* ScSbSe2Te (space group R3m), sheet, 1 layer: HSEsol (remark: doubtful) E_vac − E_VBM 6.38 eV
* rhombohedral MnBi2Te4 (space group R-3m), ultrathin sheet, 2L: LDA E_vac − E_VBM 4.76 eV
* neighborite (NaMgF3), (001)-oriented surface, film 5.3 angstroms in thickness: PBEsol+D3(BJ) E_vac − E_VBM 7.76 eV
* tetragonal Sc4InN5 (space group I4/mmm), (110)-oriented surface, film 6.8 angstroms in thickness: revPBE E_vac − E_VBM 3.51 eV
* rhombohedral MoS2, ultrathin sheet, 5L: r2SCAN+rVV10 (remark: doubtful) E_vac − E_VBM 5.50 eV; vs lab value: MoS2 (2H monolayer, P63/mmc): ionisation energy = 6.02 eV (monolayer, UPS)
* monoclinic HfO2, (001)-oriented surface, film 10.4 angstroms in thickness: LDA (remark: doubtful: the cells may differ in a second way, such as a distortion that only some of them made, so their differences needn't come from the stated change) E_vac − E_VBM 7.42 eV
* ZnSnI2Br4, ultrathin sheet: GGA-PBEsol E_vac − E_VBM 6.61 eV
* tetragonal CuPN2 (space group I-42d), (110)-oriented surface, film 9.3 angstroms in thickness: PBE+D3(BJ) E_vac − E_VBM 5.52 eV
* monoclinic CdCoCl4 (space group C2/m), ultrathin sheet, 1-layer-thick film: rev-vdW-DF2 E_vac − E_VBM 6.64 eV
* rhombohedral CdZnSSe (space group R3m), (11-20)-oriented surface, film 12.0 angstroms in thickness: GGA-PBEsol E_vac − E_VBM 5.67 eV
* PbO, sheet: GGA-PBE E_vac − E_VBM 4.66 eV
* skippenite (Bi2Se2Te) (space group R-3m), ultrathin sheet, 1-layer-thick film: GGA-PBE E_vac − E_VBM 5.90 eV
* trigonal Mg2AsI (space group P3m1), (11-20)-oriented surface, film 6.2 angstroms in thickness: GGA-PBEsol E_vac − E_VBM 4.88 eV
* 2H-SiC (space group P63mc), (11-20) surface, 4.6 Å film, hydrogen-capped: HSE06@PBE E_vac − E_VBM 6.13 eV
* monoclinic YScN2 (space group C2/m), (010)-oriented surface, film 8.3 angstroms in thickness: RPBE E_vac − E_VBM 2.30 eV
* trigonal CaCd2P2 (space group P-3m1), (11-20)-oriented surface, film 6.5 angstroms in thickness: PBE+D3(BJ) E_vac − E_VBM 4.46 eV
* GaAl4P4As (space group R3m), (11-20) surface, 3.9 Å film: r²SCAN E_vac − E_VBM 6.15 eV
* trigonal In2AsSb (space group P3m1), (11-20)-oriented surface, film 6.7 angstroms in thickness: RPBE E_vac − E_VBM 4.89 eV
* GeSiN2O (space group Cm), (010) surface, 7.5 Å film: PBE+D3 E_vac − E_VBM 6.44 eV
* α-Ge, (111)-oriented surface, H-terminated 13.3 Å slab: GGA-PBE E_vac − E_VBM 4.43 eV
* cubic KI (space group Fm-3m), (001)-oriented surface, film 17.5 angstroms in thickness: HSE06@PBE E_vac − E_VBM 6.36 eV; vs lab value: KI (Fm-3m): ionisation energy = 7.19 eV (photoelectric threshold)
* monoclinic ZrTiO4 (space group P2/c), (001)-oriented surface, film 7.7 angstroms in thickness: GGA-PBE E_vac − E_VBM 6.20 eV
* hexagonal Na3P (space group P63/mmc), (0001)-oriented surface, film 4.4 angstroms in thickness: HSE03 E_vac − E_VBM 2.80 eV
* Nb2O5 (space group Pmmn), (010) surface, 6.4 Å film: LDA E_vac − E_VBM 6.02 eV; vs lab value: Nb2O5 (phase not stated): ionisation energy = 7.79 eV
* rhombohedral NaBiTe2 (space group R3m), (11-20)-oriented surface, film 10.5 angstroms in thickness: r²SCAN E_vac − E_VBM 5.13 eV
* LiAgTe (space group F-43m), (110) surface, 11.5 Å film: GGA-PBEsol E_vac − E_VBM 4.33 eV
* Pt4SeS7, ultrathin sheet: HSE06 (remark: doubtful) E_vac − E_VBM 6.99 eV
* rhombohedral GaS (space group R-3m), ultrathin sheet, 2L: HSE06@PBE E_vac − E_VBM 6.41 eV; vs lab value: GaS (P63/mmc): ionisation energy = 6.5 eV (ultraviolet photoemission in ultrahigh vacuum)
* pyrite-type SnO2, (001)-oriented surface, film 10.3 angstroms in thickness: GGA-PBE E_vac − E_VBM 7.35 eV; vs lab value: SnO2 (rutile, P42/mnm): ionisation energy = 8.5 eV
* SnPb2S3 (space group Immm), (001) surface, 12.4 Å film: LDA E_vac − E_VBM 4.17 eV
* tetragonal Al5P2As3 (space group I-4m2), (100)-oriented surface, film 7.9 angstroms in thickness: GGA-PBEsol E_vac − E_VBM 5.49 eV
* SnZnS2, In dopant on a Sn site (In_Sn) in a sheet, 11.1% In doping: PBE+D3(BJ) (remark: doubtful) E_vac − E_VBM 5.37 eV